When BrCa2N in R-3m, No. 166 (+2.25% biaxial strain parallel to (0001)) is calculated with rev-vdW-DF2, the calculated band-gap energy is 2.37 eV.

When FeSe in P4/nmm is calculated with r2SCAN+rVV10 (remark: not the ground state; doubtful), the crystal density is 6.173 g/cm^3, the average nearest-neighbor distance is 2.280 Å, the cell length a is 3.641 Å, the c lattice constant is 5.472 Å and the ⟨dNN⟩ (Fe site, 8-fold coordination) is 2.427 Å. Measurements on FeSe (P4/nmm) find a density of 6.7 g/cm³ (300 K) and a = 3.77 Å (tetragonal PbO-type, 300 K, powder XRD).